Formula, Space group, Case, Theory, Volume [Å³/atom], measured
ilmenite-type sodium metaniobate, -, -, r2SCAN, 12.8, volume = 12.83 Å³/atom (diffraction)
monoclinic NbTaO5, Pm, +0.75% biaxial strain in the (001) plane, MACE-MPA-0 (machine-learned potential), 14.5, -